Calculated properties

r2SCAN+D3(BJ) predicts that Cd3SSe2 (Cm, monoclinic) has a calculated maximum bandgap in the neighbourhood of the Fermi energy of 1.206 eV and a calculated E_gap (HOMO-LUMO) of 1.206 eV.
DFT-PBE predicts that a (11-20) slab of PbSnBi2 (P3m1, trigonal) (10.1 Å thick film) (remark: doubtful) has an average DOS within approximately ±0.2 eV of the Fermi level of 0.460 states/eV per atom.
DFT (LDA) predicts that Sn substituting for Al in CuAlGe2P4 (I-4) (1 in 4) has a calculated maximum bandgap in the neighbourhood of the Fermi energy of 0.299 eV and a calculated E_gap (HOMO-LUMO) of 0.000 eV.
PBE+D3(BJ) gives CuGaI2Br2 (C2/m, monoclinic) an average DOS within approximately ±0.4 eV of the Fermi level of 0.368 states/eV per atom.
DFT-PBE gives Nb2ZrTiO8 (I4/mmm, tetragonal) a highest spin magnetic moment among all atomic sites of 0.571 μB.
DFT (r2SCAN) gives In2GaNAs2 (P3m1, trigonal) an average DOS within approximately ±0.4 eV of the Fermi level of 0.083 states/eV per atom.
DFT (r2SCAN) gives a neutral vacant Ga site (site 1 of 4) in InGa2As3 (P3m1, trigonal) (36-atom supercell, referenced to the pure elements) a defect formation enthalpy ΔH_f of 3.63 eV.
DFT (LDA) predicts that Sn at the Ge position in ordered Si0.5Ge0.5 (Iba2, orthorhombic) (substituted fraction x = 1/16) has an average DOS within approximately ±0.4 eV of the Fermi level of 0.168 states/eV per atom.
DFT-PBE gives VFeB2 (Amm2, orthorhombic) a frequency of the lowest Γ-point optical mode (negative values denote imaginary frequencies) of 256.9 1/cm.
DFT-PBEsol gives a (11-20) slab of TaCo2Cu (P3m1, trigonal) (8.0 Å thick film) a mean nearest-neighbour distance of 2.379 Å, a geometric slab thickness excluding atomic radii of 6.633 Å and a shortest interatomic distance of 2.246 Å.
DFT (r2SCAN) gives demicheleite-(I) (BiSI) (Pnma) a length of lattice vector a of 8.773 Å, a cell length b of 4.197 Å, a c-axis lattice parameter of 10.69 Å, a ρ of 6.212 g/cc, a mean nearest-neighbour distance of 2.796 Å and a mean S–neighbor distance (3 nearest neighbors) of 2.706 Å. In the lab, it shows a = 8.46, b = 4.14, c = 10.15 Å (diffraction, on the paper's own axes) and a density of 6.6 g/cm³ (paraelectric phase I).
rev-vdW-DF2 gives a free-standing 2D crystal of Hf2SSe2Te (Cm, monoclinic) (1L) (remark: doubtful: differences from other cells or methods may come from unequal k-meshes, smearings or other settings) an average DOS within approximately ±0.2 eV of the Fermi level of 0.103 states/eV per atom.
DFT (LDA) gives ThP (Pm-3m, cubic) a V/N of 21.4 A^3/atom. Experiment gives ThP (Fm-3m) a volume of 24.69 Å³/atom (diffraction).
HSE06@PBE predicts that the (11-20) surface of In2PAs (P3m1) (6.3 Å film) has a calculated band gap of 1.68 eV.
DFT (LDA) predicts that a free-standing 2D crystal of YBr3 (C2/m, monoclinic) (2 layers thick) has a valence band maximum below the vacuum level of 7.49 eV.
DFT-PBE predicts that a (010) slab of VCoSi (Pnma, orthorhombic) (8.8 Å thick film) has an average DOS within approximately ±0.2 eV of the Fermi level of 1.199 states/eV per atom.